First-principles data

Gd3ScS in Pm-3m by PBEsol => magnetic moment 4.5 μB per atom
Ba$_{3}$P$_{2}$O$_{8}$ in R$\bar{3}$m by r2SCAN => volume 15 Å³ per atom; vs experiment: volume = 14.64 Å³/atom (diffraction)
Al$_{3}$P$_{2}$Sb in P$\bar{4}$m2 by PBEsol => volume 23 Å³ per atom
D022 TiAl$_{3}$ in I4/mmm by LDA => density of states within about 0.4 eV of the Fermi level 0.451 states/eV per atom
Mg$_{2}$Ga in P$\bar{6}$2m by r2SCAN => density 3.337 g/cm³, mean distance to the nearest neighbour 2.824 Å, lattice constant a 7.678 Å, lattice constant c 3.460 Å, mean distance from the Ga site to its 9 nearest neighbours 2.870 Å; vs experiment: Mg2Ga (P-62c): density = 3.25 g/cm³ (single crystal, X-ray density)
ordered SrAuAs$_{0.75}$P$_{0.25}$ in Imm2, (001) in-plane biaxial strain of -1% by MACE-MPA-0 (machine-learned potential) => lowest optical phonon at the zone centre (negative if imaginary) 20.64 cm⁻¹
ordered K$_{0.25}$Na$_{0.25}$Li$_{0.5}$BeSb$_{0.75}$P$_{0.25}$ in Cm by PBEsol => formation energy -0.3 eV per atom
HgZnTe2 in P-4m2, -3% biaxial strain in the (001) plane by r2SCAN => mean lattice thermal conductivity at 300 K 1.761 W/(m K), lattice thermal conductivity across the c axis at 300 K 1.938 W/(m K), lattice thermal conductivity along the c axis at 300 K 1.406 W/(m K), mean lattice thermal conductivity at 300 K with a single isotope of each element 1.776 W/(m K)
SrPdH$_{6}$ in R$\bar{3}$m, -2.25% [0001] uniaxial strain, lateral dimensions fixed by PBEsol => static dielectric constant 14
SnGe$_{2}$C in R3m, under 4 GPa pressure by HSE06 => computed band gap 0.0 eV
V$_{2}$ZnCu in P4mm by PET-MAD-S 1.6 (machine-learned potential) => elastic constant C44 74.38 GPa, Poisson's ratio (Hill average) 0.328
Mo$_{4}$IrRh$_{3}$ in I4/mmm by HSE06 => computed band gap 0.0 eV
MgZr$_{2}$Rh in P4mm, under 6 GPa pressure by PBEsol => density of states within about 0.2 eV of the Fermi level 0.466 states/eV per atom, mean Fermi velocity 4.195 10⁵ m/s
NbInGa in Cmcm by HSE06 => volume 18 Å³ per atom
Hf$_{2}$TaCu in P4/mmm by optB88-vdW (remark: doubtful: it includes the strain energy of another functional's geometry) => formation energy 0.0 eV per atom
CsRbMg3SiAs4 in P2, +3% shear strain between [010] and [100] by r2SCAN => computed smallest direct gap 1.594 eV
Ca2Cu3Si in R-3m by PET-MAD-S 1.6 (machine-learned potential) => bulk modulus 73 GPa
ordered Rb$_{3}$TeSe$_{0.5}$S$_{0.5}$ in P3 by PET-MAD-S 1.6 (machine-learned potential) => volume 41 Å³ per atom
Ti$_{2}$ZrVGe$_{2}$ in P$\bar{4}$m2 by LDA => density of states within about 0.2 eV of the Fermi level 0.860 states/eV per atom
LiCa4Al3N6 in Im-3m by r2SCAN (remark: without LO-TO splitting) => highest zone-center phonon 1128 cm⁻¹
CdSc$_{2}$ZrO in P4/mmm by HISS => computed band gap 0.0 eV
ZnSe in I4/m by WC (remark: doubtful: it includes the strain energy of another functional's geometry) => formation energy -0.5 eV per atom; vs experiment: ZnSe (F-43m): formation enthalpy = -163 kJ/mol (298 K)
Sr2BiNbO6 in C2/m by r2SCAN+rVV10 => hole mass (harmonic mean over directions) 0.453 m_e
HfPt2S3Se3 in P3m1 by vdW-DF => volume 23 Å³ per atom